{"compound": "W2IrCo", "space_group": "No. 123", "method": "HSE06", "formation energy from the elements [eV per atom]": 0.09}
{"compound": "In3Ga2P4Sb", "space_group": "Cm", "system": "+1.5% shear strain between [100] and [010]", "method": "HSE06", "calculated E_gap [eV]": 1.17}
{"compound": "LuTaO4", "space_group": "No. 88", "method": "BLYP", "average volume per atom [A^3/atom]": 12.7, "measured": "LuTaO4 (P2/c): volume 11.92 Å³/atom (diffraction)"}
{"compound": "AgInC4P2N2", "space_group": "No. 35", "method": "PBEsol", "calculated lowest direct bandgap [eV]": 3.284}
{"compound": "Cu10InSn", "space_group": "No. 12", "system": "-0.8% equibiaxial strain in (010)", "method": "OFR2", "density of states N(E) averaged over approximately E_F ± 0.4 eV [states/eV per atom]": 0.284}
{"compound": "NbVB2", "space_group": "Amm2", "method": "r2SCAN", "average volume per atom [A^3/atom]": 10.3}
{"compound": "W3V", "space_group": "No. 63", "method": "r2SCAN", "density of states N(E) averaged over approximately E_F ± 0.2 eV [states/eV per atom]": 0.371}
{"compound": "RhAl3", "space_group": "Pmmn", "method": "PET-OMat-S (machine-learned potential)", "lowest ω_opt(Γ) (< 0 if imaginary) [cm^-1]": 104.4}
{"compound": "In4AsSb3", "space_group": "R3m", "method": "LDA", "calculated E_gap [eV]": 0.00}
{"compound": "Mg4Mn4Si3Ge", "space_group": "No. 107", "method": "HSE06", "remark": "not the ground state; doubtful", "average volume per atom [A^3/atom]": 18.2}
{"compound": "wurtzite AlN", "system": "-0.5% [0001] uniaxial strain", "method": "MEAM (force field)", "remark": "without LO-TO splitting", "highest-frequency Γ mode without LO–TO splitting [cm^-1]": 804, "measured": "AlN (F-43m): highest zone-centre phonon 646 cm⁻¹ (film, infrared spectroscopic ellipsometry)"}
{"compound": "Cu3Si", "space_group": "Pm-3m", "method": "r2SCAN+rVV10", "average volume per atom [A^3/atom]": 11.5}
{"compound": "Li3SbS3Te", "space_group": "No. 160", "method": "PBEsol", "Debye temperature from elastic wave velocities [K]": 144.9}
{"compound": "WMoSi3C5", "space_group": "R3m", "method": "r2SCAN", "lattice parameter a [Å]": 3.098, "cell parameter along the c axis [Å]": 41.02, "ρ [g/cm3]": 6.198, "avg. NN distance r_NN [Å]": 1.918}
{"compound": "B2CS", "space_group": "No. 122", "method": "PBEsol", "K_0 [GPa]": 222}
{"compound": "2H-CuAlO2", "space_group": "P63/mmc", "system": "+0.8% biaxial strain in the (10-10) plane", "method": "HSE06", "calculated E_gap [eV]": 3.39}
{"compound": "InAgSeTe", "space_group": "No. 166", "method": "PET-OMat-S (machine-learned potential)", "average volume per atom [A^3/atom]": 27.8}
{"compound": "Zn4Te3Se", "space_group": "No. 215", "method": "Stillinger-Weber (force field)", "G_H [GPa]": 25.75, "Hill Young's modulus E_H [GPa]": 68.14, "highest phonon frequency at q = 0 for the cell used in the calculation [cm^-1]": 301.6, "mixing energy relative to ZnTe and ZnSe in the F-43m structure [meV per atom]": 10.24, "Poisson's ratio (Hill)": 0.323, "longitudinal acoustic velocity (polycrystalline average) [km/s]": 4.203}
{"compound": "NbOClBr2", "space_group": "C2", "method": "HSE06+D3(BJ)", "lowest ω_opt(Γ) (< 0 if imaginary) [cm^-1]": 41.41}
{"compound": "Ni6In2C", "space_group": "No. 225", "method": "LDA", "density of states N(E) averaged over approximately E_F ± 0.2 eV [states/eV per atom]": 0.638}
{"compound": "Ti6Fe4ZnIn", "space_group": "No. 139", "method": "AM05", "average volume per atom [A^3/atom]": 13.8}
{"compound": "NiSn2", "space_group": "No. 58", "method": "PBEsol", "lowest ω_opt(Γ) (< 0 if imaginary) [cm^-1]": 59.98}
{"compound": "ZnCdHgAsI3", "space_group": "Pm", "method": "BEEF-vdW", "electron band mass [mₑ]": 0.14}
{"compound": "CsKAuBi", "space_group": "No. 40", "method": "r2SCAN", "remark": "doubtful", "mean electronic dielectric constant ε_∞": 7.467, "isotropically averaged refractive index n(λ → ∞)": 2.732}
{"compound": "ScTl2InCl6", "space_group": "R3", "system": "+3% uniaxial strain along [1-100], other dimensions held", "method": "LC-ωPBE", "calculated lowest direct bandgap [eV]": 8.741}
{"compound": "SrH2S2", "space_group": "No. 164", "method": "LDA", "average volume per atom [A^3/atom]": 19.9}
{"compound": "TaNb2Co6Ga3", "space_group": "No. 71", "method": "HSE03", "density of states N(E) averaged over approximately E_F ± 0.4 eV [states/eV per atom]": 0.307, "spin polarisation of the electronic states near the Fermi level [%]": -8.69, "max. atomic spin moment m_s [Bohr magnetons]": 1.403}
{"compound": "Sc4PAsBi2", "space_group": "No. 10", "method": "PBEsol", "remark": "without LO-TO splitting", "highest-frequency Γ mode without LO–TO splitting [cm^-1]": 300}
{"compound": "Li2SrTiO4", "space_group": "No. 121", "method": "MACE-MPA-0 (machine-learned potential)", "remark": "without LO-TO splitting", "highest-frequency Γ mode without LO–TO splitting [cm^-1]": 681}
{"compound": "Ti2IrNiCu2Al2", "space_group": "P-4m2", "method": "r2SCAN+rVV10", "density of states N(E) averaged over approximately E_F ± 0.2 eV [states/eV per atom]": 0.608}
{"compound": "RbKLiBi", "space_group": "No. 11", "method": "HSE06", "highest phonon frequency at q = 0 for the cell used in the calculation [cm^-1]": 418.8, "mixing energy relative to Rb2LiBi and K2LiBi in the Cmcm structure [meV per atom]": 0.557}
{"compound": "PbMnF6", "space_group": "No. 166", "method": "HSE06", "max. atomic spin moment m_s [Bohr magnetons]": 2.653}